Q: What does DFT (r2SCAN) give for Ag2 Pd3 Zn1 (Cmmm)?
A: The mean atomic volume is 15.4 A^3/atom.

Task: estimate the DFT (r2SCAN) result for Ag8 In2 Mg1 (C2/m).
Answer: mean atomic volume 18.2 A^3/atom

Q: What does r2SCAN+rVV10 give for C8H22N8NiO10 (P-1)?
A: The mean atomic volume is 7.9 A^3/atom.

Task: estimate the DFT (r2SCAN) result for Ba5 In6 Sr1 (Immm).
Answer: mean atomic volume 38.1 A^3/atom

Task: estimate the r2SCAN+rVV10 result for Ir1 La4 Te3 (P2/c).
Answer: mean atomic volume 32.9 A^3/atom

Q: What does DFT (r2SCAN) give for Ag3 Al2 Au3 (P-62m)?
A: The mean atomic volume is 16.9 A^3/atom.

Q: What does DFT (r2SCAN) give for Cl2 Cu1 F1 Tl1 (I4/mcm)?
A: The mean atomic volume is 21.1 A^3/atom.

Q: What does r2SCAN+U give for AmMoO4 (C2/c)?
A: The mean atomic volume is 12.9 A^3/atom.

Task: estimate the r2SCAN+U result for I6 Na2 Pu1 Tl1 (R3).
Answer: mean atomic volume 42.6 A^3/atom

Task: estimate the DFT (r2SCAN) result for Ag2 Ir2 Y5 (Cmce).
Answer: mean atomic volume 24.3 A^3/atom

Task: estimate the r2SCAN+rVV10 result for C7H8N4S (P21).
Answer: mean atomic volume 9.8 A^3/atom
In experiments on it, the volume is 10.49 Å³/atom (296 K, diffraction).

Task: estimate the DFT (r2SCAN) result for MoMnIrSi (F-43m).
Answer: mean atomic volume 13.4 A^3/atom

Q: What does r2SCAN+rVV10 give for Al1 Ba2 Bi1 S5 (Pnma)?
A: The mean atomic volume is 26.8 A^3/atom.

Q: What does DFT (r2SCAN) give for Ge1 Nb2 Ru5 (Pbam)?
A: The mean atomic volume is 14.5 A^3/atom.

Task: estimate the DFT (r2SCAN) result for As2 Co1 Pd1 Sr1 (I-4m2).
Answer: mean atomic volume 19.7 A^3/atom

Q: What does DFT (r2SCAN) give for Au5 Cu1 Si1 (P4/mmm)?
A: The mean atomic volume is 16.8 A^3/atom.

Task: estimate the DFT (r2SCAN) result for CrPd3Cu2 (Cmmm).
Answer: mean atomic volume 13.7 A^3/atom

Q: What does r2SCAN+U give for Ag3 Ni1 O8 P2 (C2/m)?
A: The mean atomic volume is 11.7 A^3/atom.

Q: What does DFT (r2SCAN) give for BaEuAl4O8 (Imm2)?
A: The mean atomic volume is 13.8 A^3/atom.

Q: What does DFT (r2SCAN) give for Cu1 F8 Li2 Zn1 (Cmmm)?
A: The mean atomic volume is 10.3 A^3/atom.

Task: estimate the r2SCAN+rVV10 result for Am2 Br6 K1 (P-31m).
Answer: mean atomic volume 37.3 A^3/atom

Task: estimate the DFT (r2SCAN) result for Ru2 Sc1 Ti1 (P4/mmm).
Answer: mean atomic volume 15.3 A^3/atom

Task: estimate the r2SCAN+U result for As1 Mg1 Mn1 O6 (P-31c).
Answer: mean atomic volume 9.9 A^3/atom

Q: What does DFT (r2SCAN) give for Ba1 O2 Pd1 (P4/mmm)?
A: The mean atomic volume is 15.9 A^3/atom.